First-principles data

Task: estimate the r²SCAN result for Ag substituting for Hg in Cd3HgS4 (Amm2) (1 in 4).
Answer: theoretical widest gap in the density of states around E_F 0.973 eV and theoretical energy of the lowest unoccupied state relative to the highest occupied state 0.000 eV

Q: What does HSE give for WMoS₃Te (P3m1, #156)?
A: The theoretical widest gap in the density of states around E_F is 0.584 eV and the theoretical energy of the lowest unoccupied state relative to the highest occupied state is 0.584 eV.

Task: estimate the GFN1-xTB (tight binding) result for nitrogen on the carbon site (site 3 of 5) in SnSi₄C₅ (R3m, #160) (doped with 5% nitrogen).
Answer: theoretical widest gap in the density of states around E_F 1.792 eV and theoretical energy of the lowest unoccupied state relative to the highest occupied state 0.000 eV

When undoped TlInS2 (layered, C2/c) is measured, the band gap is 2.28 eV (fundamental absorption edge).
Q: What does revPBE give for a neutral vacant sulfur site in thallium indium disulfide-II (28-atom supercell) (remark: doubtful)?
A: The theoretical widest gap in the density of states around E_F is 0.503 eV.

Q: What does r²SCAN+rVV10 give for cadmium on the bismuth site (site 2 of 2) in a sheet of ScBi₂SbTe₆ (sublattice concentration 1/4)?
A: The theoretical widest gap in the density of states around E_F is 1.280 eV and the theoretical energy of the lowest unoccupied state relative to the highest occupied state is 0.000 eV.

In experiments on undoped CdTe (phase not stated), the band gap is 1.5 eV (bulk crystal).
Task: estimate the GGA-PBEsol result for In substituting for Cd in CdTe (P3m1) (1 in 18).
Answer: theoretical widest gap in the density of states around E_F 0.526 eV and theoretical energy of the lowest unoccupied state relative to the highest occupied state 0.000 eV

Experimentally, Al0.5In0.5P (alloy, F-43m) has a smallest direct gap of 2.69 eV (film, 5 K).
Task: estimate the r²SCAN result for zinc on the aluminum site (site 1 of 3) in InAlP₂ (P3m1, #156) (doped with 16.7% zinc).
Answer: theoretical widest gap in the density of states around E_F 0.685 eV and theoretical energy of the lowest unoccupied state relative to the highest occupied state 0.000 eV

Q: What does HSE give for a neutral vacant sulfur site (next to 1 Hg and 3 Zn) in Hg₂Zn₃S₂Te₃ (Cm, #8) (30-atom supercell)?
A: The theoretical widest gap in the density of states around E_F is 0.812 eV and the theoretical energy of the lowest unoccupied state relative to the highest occupied state is 0.812 eV.

Q: What does r²SCAN give for nitrogen on the oxygen site (site 1 of 3) in HfGe₃O₈ (Cmmm, #65) (doped with 6.25% nitrogen)?
A: The theoretical widest gap in the density of states around E_F is 2.254 eV and the theoretical energy of the lowest unoccupied state relative to the highest occupied state is 2.254 eV.

Measurements on MoSSe (Janus 1H monolayer, P3m1) find an optical gap of 1.75 eV (monolayer, 77 K, photoluminescence).
Q: What does PBE+D3(BJ) give for bromine on the sulfur site in MoSSe (R3m, #160) ((0001) biaxial strain ε_∥ = -3% (ordered-cell indexing), 1 of 12 sublattice sites)?
A: The theoretical widest gap in the density of states around E_F is 0.794 eV and the theoretical energy of the lowest unoccupied state relative to the highest occupied state is 0.000 eV.

Task: estimate the PBE0@PBE result for La₂Si₂O₇ (lanthanum disilicate) (P2₁/m, #11).
Answer: theoretical widest gap in the density of states around E_F 8.393 eV and theoretical energy of the lowest unoccupied state relative to the highest occupied state 8.393 eV

Task: estimate the HSE06@PBE result for carbon on the nitrogen site (site 4 of 4) in alpha-germanium nitride (sublattice concentration 1/16).
Answer: theoretical widest gap in the density of states around E_F 2.489 eV, theoretical energy of the lowest unoccupied state relative to the highest occupied state 2.489 eV, total spin magnetic moment of the cell 1 μ_B and maximum site-projected spin moment 0.253 μ_B